First-principles data

chalcopyrite AgAlS2 [I-42d], +1.2% biaxial strain in the (001) plane by r²SCAN → average volume per atom 21 Å³ per atom; vs experimental value: unstrained AgAlS2 (I-42d): volume 20.80 Å³/atom (diffraction)
AlY3As4 [#160] by SevenNet-0 (machine-learned potential) → average volume per atom 32 Å³ per atom
Ga2Au2Ba [#139], +0.75% uniaxial strain along [001] by LDA → average volume per atom 22 Å³ per atom
Sn2AlCuO6 [#146], at 16 GPa by PBEsol → average volume per atom 10 Å³ per atom
La6N4SO [#12] by PBEsol → average volume per atom 19 Å³ per atom
α-AlNaO2 [#166] by PBEsol → average volume per atom 9 Å³ per atom
BiScS2 [#1] by PBEsol → average volume per atom 24 Å³ per atom
Ta2AgCl12 [P-1] by r2SCAN+D3(BJ) → average volume per atom 25 Å³ per atom
GaTlLi2Te4 [#82], -1% uniaxial strain along [001] by PBEsol+D3 → average volume per atom 30 Å³ per atom
ScRbTe2 [#166] by r2SCAN+D3(BJ)-ATM → average volume per atom 34 Å³ per atom
ordered HgS0.25Se0.25Te0.5 [#156] by r²SCAN → average volume per atom 32 Å³ per atom
Pt3ScLu2Li3Si3 [#44] by r²SCAN → average volume per atom 15 Å³ per atom
ordered AlTe0.75Se0.25At [#1] by LDA → average volume per atom 35 Å³ per atom
Au3TaTe4 [P-43m] by SCAN → average volume per atom 29 Å³ per atom
Hg5S2SeTe2 [R3m] by PBEsol → average volume per atom 30 Å³ per atom
Mg2Hg2Se3Te [P3m1] by HSE06 → average volume per atom 30 Å³ per atom